DFT results

According to GGA-PBEsol, tetragonal BaSrZr2O6 (P4/mmm) (under biaxial strain of +3% in the (001) plane, other dimensions fixed) has a calculated VBM–CBM gap of 3.00 eV.

At the GGA-PBEsol level, In6AlAs5Sb2 (Cm) (+1% uniaxial strain along [010]) shows a calculated VBM–CBM gap of 0.00 eV.

At the LDA level, wurtzite indium monoarsenide (biaxial ε∥ = -1%, (11-20) plane) shows a calculated VBM–CBM gap of 0.00 eV. Experiment gives InAs (wurtzite, P63mc) a band gap of 0.48 eV (nanostructure, 10 K, polarized photocurrent spectroscopy).

According to HSE06@PBE, LiCO2 (P21/c) has a calculated VBM–CBM gap of 5.09 eV.

At the GGA-PBEsol level, monoclinic In4Ga2PAs5 (C2) (biaxial ε∥ = +1.5%, (001) plane) shows a calculated VBM–CBM gap of 0.00 eV.

At the GGA-PBEsol level, TiPdSi4 (Amm2) shows a calculated VBM–CBM gap of 0.00 eV.

According to r2SCAN+rVV10, orthorhombic NiPdGe2 (Pmn2_1) (biaxial ε∥ = -4.5%, (001) plane) has a calculated VBM–CBM gap of 0.00 eV.

According to HSE03, tetragonal hafnium zirconate (P4/mmm) has a calculated VBM–CBM gap of 4.67 eV.

At the LDA level, a nanosheet of MoWTe4 (biaxial in-plane strain ε = -1.5%) shows a calculated VBM–CBM gap of 1.18 eV.

At the HSE level, TaNb2BiO10 (Amm2) (on the lattice of TaNb2VO10) shows a calculated VBM–CBM gap of 3.29 eV.

According to AM05, trigonal CdZn3S2Se2 (P3m1) (+2.4% strain applied along the [1-100] axis) has a calculated VBM–CBM gap of 0.66 eV.

According to LDA, hexagonal VHI (P6_3/mmc) (at 6 gigapascals) has a calculated VBM–CBM gap of 0.00 eV.

At the HSE06@PBE level, omeiite (OsAs2) (Pnnm) (+1.5% biaxial strain in the (010) plane, other dimensions held) shows a calculated VBM–CBM gap of 1.18 eV. In the lab, OsAs2 (Pnnm) shows an optical gap of 0.9 eV (at 300 K, by optical reflection, on a polycrystal).

At the GGA-PBE level, A15 Mo3Ga (Pm-3n) (-1.5% strain applied along the [001] axis) shows a calculated VBM–CBM gap of 0.00 eV. In experiments on unstrained Mo3Ga (A15, Pm-3n), the band gap is 0 eV (a metal, no gap).

According to GW (G0W0@PBE), orthorhombic NaLi2F3 (Immm) (at 6 gigapascals) has a calculated VBM–CBM gap of 12.53 eV.

At the r2SCAN0 level, tetragonal LaZnNO (P4/nmm) shows a calculated VBM–CBM gap of 3.52 eV.

At the WC level, cubic perovskite CaHfO3 (Pm-3m) (at 6 GPa) shows a calculated VBM–CBM gap of 3.58 eV.

At the PBE0 level, trigonal InAlPAs (P3m1) shows a calculated VBM–CBM gap of 2.26 eV.

According to GGA-PBEsol, monoclinic Ta5Nb (P2/m) (+1.2% strain applied along the [001] axis) has a calculated VBM–CBM gap of 0.00 eV.

According to r²SCAN, Mo2Al (I4/mmm) has a calculated VBM–CBM gap of 0.00 eV.

According to GGA-PBE, orthorhombic SnGeO2 (Cmc2_1) has a calculated VBM–CBM gap of 1.47 eV.

According to LDA, cubic TaNbV4 (F-43m) has a calculated VBM–CBM gap of 0.00 eV.

According to GGA-PBEsol, orthorhombic Li3Ag2F5 (Immm) (biaxial ε∥ = +1.6%, (001) plane) has a calculated VBM–CBM gap of 0.92 eV.

According to GGA-PBEsol, tetragonal GeZrSi2O8 (I-4m2) (fixed HfZrSi2O8 cell) has a calculated VBM–CBM gap of 1.14 eV.